Calculated properties

zinc-blende InSb (space group F-43m), +1% biaxial strain in the (001) plane; DFT (PBE); volume per atom 37.2 A^3/atom [experimental value: unstrained InSb (F-43m): volume = 34.12 Å³/atom (diffraction)]
TiZr2Hf3N6 (space group Cm, no. 8), [100] axis strained uniaxially by +1%; MACE-MPA-0 (machine-learned potential); volume per atom 11.6 A^3/atom
SnSiGe2 (space group Fmm2, no. 42), biaxially strained by +2% in the (001) plane; optB88-vdW; volume per atom 28.4 A^3/atom
karrooite (MgTi2O5) (space group Cmcm), +2% biaxial strain in the (001) plane; DFT (PBE); volume per atom 12.0 A^3/atom [experimental value: unstrained MgTi2O5 (Cmcm): volume = 11.37 Å³/atom (diffraction)]
Ga2NAs (space group P3m1, no. 156); r2SCAN meta-GGA; volume per atom 16.8 A^3/atom
Sc2InN3 (space group P-3m1); SevenNet-0 (machine-learned potential); volume per atom 11.9 A^3/atom
FeRuBi2O6 (space group R3, no. 146); DFT (PBEsol); volume per atom 12.1 A^3/atom
ZnCd3Se4 (space group P-43m, no. 215); optB86b-vdW; volume per atom 27.4 A^3/atom
TiMoPt4 (space group F-43m); PET-OMat-S (machine-learned potential); volume per atom 16.6 A^3/atom
Sc3NSe3 (space group P-62m, no. 189), [11-20] axis strained uniaxially by +3%; DFT (PBEsol); volume per atom 19.7 A^3/atom
Cu8NiSb3 (space group I-4m2, no. 119), [001] axis strained uniaxially by +0.5%; PET-MAD-S 1.6 (machine-learned potential); volume per atom 14.2 A^3/atom
ilmenite-type MnCoO3, biaxially strained by -1.6% in the (0001) plane; DFT (PBEsol) (remark: not the ground state); volume per atom 9.2 A^3/atom
Nb2CO (space group R-3m), -1% uniaxial strain along [1-100]; DFT (PBEsol); volume per atom 11.2 A^3/atom
PbI2 (space group P42/mnm, no. 136); DFT (PBE); volume per atom 48.0 A^3/atom [experimental value: PbI2 (R-3m): volume = 41.84 Å³/atom (diffraction)]
Mo3TiN4 (space group P-6m2, no. 187), [11-20] axis strained uniaxially by +1.6%; MACE-MPA-0 (machine-learned potential); volume per atom 10.0 A^3/atom
GeSb2Te4 (space group R-3m), +0.5% biaxial strain in the (0001) plane; WC; volume per atom 29.7 A^3/atom